Computed values

formula  symmetry  system  functional  volume [Å³ per atom]  experimental value
rhombohedral K$_{3}$Cu$_{3}$As$_{2}$  #166  (0001) in-plane biaxial strain of +3%  LDA  23.3  -
cubic cadmium monoantimonide  #225  -  PET-OMAD-S (machine-learned potential)  25.9  CdSb (Pbca): volume 28.46 Å³/atom (diffraction)
rhombohedral AuAg$_{2}$NiIn  #160  -  PBEsol  16.5  -
orthorhombic PbSiC$_{2}$  #25  at 1 gigapascals  LDA  14.6  -
tetragonal CdZn$_{2}$S$_{2}$Se  #119  under uniaxial strain of -1% in the [100] direction  PBEsol  22.0  -
orthorhombic Sr$_{2}$HfPbO$_{6}$  #38  -  LDA  14.1  -
orthorhombic Ca$_{2}$GdIn$_{2}$P$_{4}$  #58  -  PBE+U  24.1  -
PtBi2  P-3m1  -  PBE  28.3  PtBi2 (Pa-3): volume 25.08 Å³/atom (diffraction)
CdHgTe2  R3m  -0.5% uniaxial strain along [1-100]  PET-OMat-S (machine-learned potential)  36.6  -
Zn3Sb2  Pn-3m  -  LDA  23.7  -
tetragonal KYBiTaO$_{6}$  #99  -  MACE-MPA-0+D3(BJ) (machine-learned potential)  15.2  -
monoclinic ordered Co$_{2}$Hf$_{0.5}$Zr$_{0.5}$Si$_{2}$  #12  -  PBEsol  13.1  -